At the HSE06@PBE level, ordered Sn0.5Si0.5C [P3m1] shows a calculated smallest valence-to-conduction band gap at the same k-point of 2.993 eV.
According to DFT (LDA), ordered Sc0.5Al0.5N [Pna2_1] (biaxially strained by -2.25% in the (100) plane, cell otherwise fixed) has a directional harmonic mean hole mass ⟨1/m_h*⟩⁻¹ of 0.729 mₑ.
According to DFT-r2SCAN, a sheet of TaPtS3Se (-2% biaxial strain in its plane) (remark: doubtful) has a work function Φ of 4.98 eV.
At the SevenNet-0+D3(BJ) (machine-learned potential) level, ordered Hf0.25Zr0.75O2 [I-42m] shows a volume per atom of 11.4 A^3/atom.
According to HSEsol, Sn5SiGe6 [P31m] ((0001) biaxial strain, ε = +2%) (remark: doubtful: the step to a band edge, which was taken from another method's bands, may not hold here) has a calculated band gap of 0.00 eV.
According to HSE06+D3(BJ)-ATM, WIn2O6 [P4_2/mnm] ((001) biaxial strain, ε = +1%) has a calculated band gap of 2.95 eV.
At the DFT-PBE level, Re3B [Cmcm] (under uniaxial strain of +3% in the [010] direction) shows a longest Re bond length in the first coordination shell of 2.269 Å and a mean lateral strain ε_lat of -0.940 %.
At the DFT-r2SCAN level, perovskite-type Rh3GdB shows a net spin moment of 1.27 μ_B/atom. Measurements on Rh3GdB (Pm-3m) find a saturation moment per atom of 1.374 μB (cubic perovskite, ceramic, 2 K, isothermal magnetisation).
At the DFT-PBE level, ordered BaZr0.5Ti0.5O3 [P4/mmm] (remark: doubtful) shows a directional harmonic mean hole mass ⟨1/m_h*⟩⁻¹ of 1.271 mₑ.
At the DFT (LDA) level, ZnSn5O6 [P4mm] shows a formation enthalpy of -1.34 eV/atom.
At the HSE06@PBE level, a 2D sheet of PbSb2Te4 shows a calculated band gap of 1.16 eV.
According to PET-OMat-S (machine-learned potential), Zn6SeS2Te3 [P31m] (remark: without LO-TO splitting) has a highest phonon wavenumber at q = 0 (without LO–TO splitting) of 279 cm⁻¹.
According to DFT-PBEsol, ordered Mg0.375Zn0.625O [P3m1] has a calculated smallest valence-to-conduction band gap at the same k-point of 1.093 eV.
According to mBJ, Pb2AgCsI6 [P4/mmm] has a directional harmonic mean hole mass ⟨1/m_h*⟩⁻¹ of 0.805 mₑ.
At the rev-vdW-DF2 level, MoO3 [Cmcm] (at 2 GPa) shows a longest O bond length in the first coordination shell of 1.941 Å and a relative change in volume ΔV/V_0 of -4.978 %.
At the DFT-PBE level, Sn2PdAu [P-31m] (at a pressure of 6 GPa) shows a calculated band gap of 0.00 eV.